Within r2SCAN, HfAl<sub>2</sub> in #227 is found to have a net magnetization of 0.00 μ_B/atom.

Within HSE06, AgAlGeTe<sub>4</sub> in #82 is found to have a calculated smallest direct gap of 1.76 eV and a calculated band gap with SOC of 0.85 eV.

Within the Boltzmann equation for a metal (on r2SCAN's electron-phonon coupling, with PBEsol's spin-orbit correction), Sn<sub>5</sub>Se<sub>6</sub> in #12 is found to have a r2SCAN electron mean free path at 300 K, including any spin-orbit correction of 2.5 nm, a phonon-limited electrical resistivity at 300 K (r2SCAN, including any spin-orbit correction) of 152.45 μΩ-cm, a r2SCAN square-wire resistivity ρ (w = 8 nm, T = 300 K, any SOC correction included) of 165.8 μΩ-cm, an electron momentum relaxation time at 300 K (Drude model) of 4.52 fs, a ratio of worst-direction to best-direction resistivity in r2SCAN, after any SOC correction of 1.48 and a minimum over directions of the phonon-limited resistivity ρ at 300 K (r2SCAN, with SOC correction if any) of 125.32 μΩ-cm.

Within r2SCAN+rVV10, Sc<sub>2</sub>GaS in #63 is found to have a theoretical density of 4.29 g/cc, a decomposition energy (negative if stable) of -22 meV atom⁻¹, an atomization energy per atom of 5.08 eV atom⁻¹ and a density of states at the Fermi level of 0.42 per eV per atom.

chalcopyrite ZnGeSb<sub>2</sub> (gap: own, wavelength: 365, period: 100, width: 30, height: 150) was studied in Meep, on r2SCAN, where its WGP extinction ratio at 365 nm equals 43.4 dB and its wire-grid transmittance T at λ = 365 nm equals 61 %.

Within r2SCAN, LaScS<sub>3</sub> in #62 is found to have a max. principal κ<sub>L</sub> (300 K, BTE, r2SCAN) of 2.68 W/m-K.

TiWB(150) surface in #63 was studied in r2SCAN, where its WF equals 4.75 eV.

V<sub>6</sub>AlGe(321) surface in #200 was studied in r2SCAN, where its specific surface energy equals 2.33 J/m2.

MnGa<sub>2</sub>S<sub>4</sub> (manganese thiogallate) in #82 (temperature: 300, mass of: Mn, mass: 200.6) was studied in Boltzmann equation in the hybrid HSE06, with Mn's mass set to 200.6 (remark: without scattering by spins), where its lattice thermal conductivity along the b axis at 300 K from the Boltzmann transport equation in HSE06 with the atomic mass of one element changed equals 8.25 W/m-K and its HSE06 phonon thermal conductivity in the c direction at 300 K from the Boltzmann transport equation with the mass of one atomic species changed equals 7.97 W/m-K.

Within r2SCANh, NaLuO<sub>2</sub> in #166 (remark: without LO-TO splitting) is found to have a highest phonon wavenumber at q = 0 (without LO–TO splitting) of 515 cm^-1.

Nb<sub>2</sub>SiTe<sub>4</sub> in #2 was studied in Boltzmann equation in r2SCAN+rVV10, where its ratio of coherence conductivity κ<sub>c</sub> to total lattice thermal conductivity κ<sub>L</sub> at 300 K (BTE with the r2SCAN functional) equals 0.75 %, its κ<sub>L</sub>,max/κ<sub>L</sub>,min at 300 K (r2SCAN, BTE) equals 9.74, its lowest directional κ<sub>L</sub> at 300 K (r2SCAN, phonon BTE) equals 1.91 W/m-K, its mean relative phonon linewidth at 300 K (BTE, r2SCAN) equals 0.74 % and its average lattice thermal conductivity at 300 K from the Boltzmann transport equation with r2SCAN equals 12.68 W/m-K.

orthorhombic silicon diselenide in #72 was studied in r2SCAN+rVV10, where its max. principal κ<sub>L</sub> (300 K, BTE, r2SCAN) equals 14.74 W/m-K.

BiTeSe in #12 was studied in r2SCAN+rVV10, where its bulk modulus equals 30 GPa.

TiMoTc2 in Fm-3m was studied in r2SCAN, where its theoretical density equals 9.50 g/cc, its decomposition energy (negative if stable) equals -50 meV atom⁻¹, its atomization energy per atom equals 6.11 eV atom⁻¹ and its density of states at the Fermi level equals 0.32 per eV per atom.

Within r2SCAN, Lu2Au2In in P4/mbm is found to have an average volume per atom of 22.1 Å³/atom.

zircon-type lutetium orthovanadate was studied in DD-r2SCANH with spin-orbit coupling, where its calculated VBM–CBM gap equals 5.46 eV. When it is measured, the band gap is 3.76 eV (optical absorption).